Simulation summary

crystal  symmetry  system  theory  remark  result  lab value
TiFe2SrO6  P4/mmm, #123  -  CHGNet 0.3.0 (machine-learned potential)  -  lowest optical phonon frequency at Γ (imaginary shown as negative) -332.3 cm^-1  -
AlTlSb2  P-4m2, #115  shear strain of +4.5% between the [100] and [001] directions  DFT (PBEsol)  -  calculated band-gap energy 0.00 eV  -
TaTi2Al6  C222  at 5 GPa  DFT (r2SCAN)  -  unit cell dimension a 4.938 Å; b 8.424 Å; cell length c 6.898 Å; crystallographic density D_x 5.077 g/cm^3; mean distance to the closest neighbouring atom 2.680 Å; smallest first-neighbour distance of tantalum 2.687 Å  -
Hf2CO  R-3m, #166  -  DFT (PBE)  -  density of states within about 0.2 eV of the Fermi energy 0.260 states/eV per atom; mean Fermi velocity ⟨v_F⟩ 7.010 10⁵ m/s  -
BN  -  two-dimensional crystal, ε_biax = +2% in plane  PET-OMat-S (machine-learned potential)  without LO-TO splitting  top zone-centre optical mode 1234 cm^-1  -
AlB5N4P2  Amm2  -  r2SCAN+D3(BJ)  -  density of states within about 0.4 eV of the Fermi energy 0.099 states/eV per atom  -
InScGeS  P3m1, #156  -  r2SCAN+rVV10  -  E_f -0.85 eV atom⁻¹  -
ordered GeSe0.8Te0.2  C2/m, #12  -  PET-OMat-S (machine-learned potential)  -  lowest optical phonon frequency at Γ (imaginary shown as negative) -102.9 cm^-1  -
AlScBi2O6  C2/m, #12  -  DFT (PBEsol)  -  average electron effective mass 0.22 m₀  -
Zn3CdS3Se  Cm, #8  +1.6% biaxial (001) strain at constant perpendicular cell length  DFT (PBE)  -  hole effective mass m_h* harmonically averaged over directions 0.346 m₀; E_strain 4.759 meV per atom; average in-plane stress (σ_xx + σ_yy)/2 (tensile > 0) 2.057 GPa  -
AlFeLa2O6  P4/mmm, #123  -  rev-vdW-DF2  -  calculated band-gap energy 0.00 eV  -
CdZrO3  R3c  +3% uniaxial strain along [1-100]  DFT (PBEsol)  -  hole effective mass m_h* harmonically averaged over directions 2.431 m₀; E_strain 6.514 meV per atom; σ (uniaxial, tension positive) 5.500 GPa  -
Li2CoRhO4  C2/m  -1.5% biaxial strain in the (100) plane  PET-OMat-S (machine-learned potential)  -  V/N 8.7 Å^3/atom  -
tetragonal BaTiO3  P4mm  at 8 GPa  PET-OMAD-S (machine-learned potential)  without LO-TO splitting  top zone-centre optical mode 492 cm^-1  BaTiO3 (P4mm) at ambient pressure: highest zone-centre phonon 515 cm⁻¹ (single crystal, Raman)
Ta2WN3  P-62m  -  DFT (r2SCAN)  -  V/N 11.2 Å^3/atom  -
wurtzite InP  -  -  vdW-DF-C09  -  bulk modulus B 64 GPa  InP (cubic, F-43m): bulk modulus 71 GPa
MnCoIn  F-43m  -  MACE-MPA-0 (machine-learned potential)  -  E_f 0.67 eV atom⁻¹  -
Ti2WHfO8  Imm2, #44  uniaxial strain ε = -2.4% along [010]  DFT (PBEsol)  -  net magnetic moment μ 0.15 μ_B/atom  -
3R graphite (C)  -  ε_biax = +2% in the (0001) plane  GFN1-xTB (tight binding)  -  lowest optical phonon frequency at Γ (imaginary shown as negative) 782.6 cm^-1  -
TiZrLa2O7  Cmc2_1, #36  uniaxial strain ε = +2% along [100]  DFT (PBEsol)  -  V/N 13.6 Å^3/atom  -
WTeReO9  P3m1, #156  -  DFT (PBEsol)  -  V/N 13.6 Å^3/atom  -
W3NbS7Se  P3m1  +2% biaxial strain in the (0001) plane, other dimensions held  optB88-vdW  doubtful  density of states within about 0.4 eV of the Fermi energy 0.197 states/eV per atom  -
Al2In2P3Sb  Amm2, #38  Ima2 configuration  PET-MAD-S 1.6+D3(BJ) (machine-learned potential)  -  polycrystalline longitudinal elastic wave velocity v_l 5.093 km s⁻¹; isotropic aggregate V_S 2.757 km s⁻¹; Θ_D (elastic) 314.4 K  -
CaSO4  Pmn2_1, #31  -  DFT (PBEsol)  -  bulk modulus B 52 GPa  CaSO4 (anhydrite, Cmcm): bulk modulus 54 GPa
ZrHf3CN3  R3m, #160  uniaxial strain ε = -0.5% along [0001]  DFT (r2SCAN)  -  density of states within about 0.2 eV of the Fermi energy 0.279 states/eV per atom  -
Zr3PbSr2O9  P4/mmm, #123  pressurized to 4 GPa  LAK  -  average electron effective mass 0.83 m₀  -
SnGeSi2O8  C2, #5  -  SevenNet-0 (machine-learned potential)  -  bulk modulus B 18 GPa  -
face-centered cubic Ag  -  -  GFN1-xTB (tight binding)  -  relative total energy (P63/mmc phase taken as zero) -3.13 meV per atom  -
Sn  P6_3/mmc, #194  -  revPBE  doubtful  density of states within about 0.2 eV of the Fermi energy 0.051 states/eV per atom  -
Al4Cu2Ni3Pt  P3m1, #156  ε_biax = +1% in the (10-10) plane  EAM (force field)  -  E_strain 0.711 meV per atom; average in-plane stress (σ_xx + σ_yy)/2 (tensile > 0) 0.768 GPa  -
GaScO3  R3c, #161  uniaxial strain ε = -3% along [0001]  DFT (PBEsol)  doubtful  hole effective mass m_h* harmonically averaged over directions 0.969 m₀  -
WSSe  -  two-dimensional crystal  GFN1-xTB (tight binding)  -  average electron effective mass 0.45 m₀  -